DFT results

Within LDA, LaNi2PC in Cmcm (remark: doubtful: it includes the strain energy of another functional's geometry) is found to have a formation energy of -0.5 eV/atom.

Within HSE06, Ta2VC2Si in I4mm, #107 is found to have a formation energy of -0.3 eV/atom.

Within MS-PBEl, BaRu2GeP in I4mm is found to have a formation energy of -0.7 eV/atom.

MgAl2Se4 in I-42m, #121 was studied in r2SCAN+D3(BJ) (remark: doubtful: it includes the strain energy of another functional's geometry), where its formation energy equals -1.1 eV/atom.

Ag4TeSe in P4mm, #99 was studied in vdW-DF3-opt1, where its formation energy equals 0.0 eV/atom.

Zr3As in Pm-3n, #223 was studied in LDA, where its formation energy equals -0.5 eV/atom.

Ti4IrCu in P4/mmm, #123 was studied in r2SCAN+SOC, where its formation energy equals -0.4 eV/atom.

NbNi2Al in P4/mmm was studied in r²SCAN, where its formation energy equals -0.4 eV/atom.

Hf3TiRh2 in P4mm, #99 was studied in r2SCAN+SOC, where its formation energy equals -0.6 eV/atom.

NbRu2RhAl2 in P4mm was studied in optB88-vdW, where its formation energy equals -0.7 eV/atom.

Within MACE-MPA-0 (machine-learned potential), Ta2W2Nb in I4mm, #107 is found to have a formation energy of -0.1 eV/atom.

YMn2SnSi in Cmcm, #63 was studied in r2SCAN+rVV10, where its formation energy equals -0.5 eV/atom.

HfZr3N4 in Pmmm was studied in PBEsol, where its formation energy equals -2.0 eV/atom.

Within RPA@r2SCAN, 2H-GaSb is found to have a formation energy of -0.2 eV/atom. As measured, GaSb (F-43m) has a formation enthalpy of -41.9 kJ/mol.

Within rMS-RPBEl, CaRhAs in P-6m2, #187 is found to have a formation energy of -0.8 eV/atom.

Within LDA, Mo4AlC2As in P-6m2, #187 (remark: doubtful: it includes the strain energy of another functional's geometry) is found to have a formation energy of -0.2 eV/atom.

Within revTPSS, Zn4S2SeTe in P3m1, #156 is found to have a formation energy of -0.6 eV/atom.

Within WC, Sn2Si in P3m1, #156 is found to have a formation energy of 0.1 eV/atom.

TiIrRhPt in Pmmm was studied in r²SCAN, where its formation energy equals -0.8 eV/atom.

Within HSE06, TiV3C2P2 in P3m1, #156 is found to have a formation energy of -0.9 eV/atom.

Within TM, MgTiRhGa in F-43m, #216 is found to have a formation energy of -0.5 eV/atom.

Ta8ZrNb in P-1 was studied in MACE-MPA-0 (machine-learned potential), where its formation energy equals 0.0 eV/atom.

SrCaSSe in R3m, #160 was studied in LDA (remark: doubtful: it includes the strain energy of another functional's geometry), where its formation energy equals -2.2 eV/atom.

Pt3Ag2 in P-3m1, #164 was studied in r²SCAN, where its formation energy equals 0.0 eV/atom.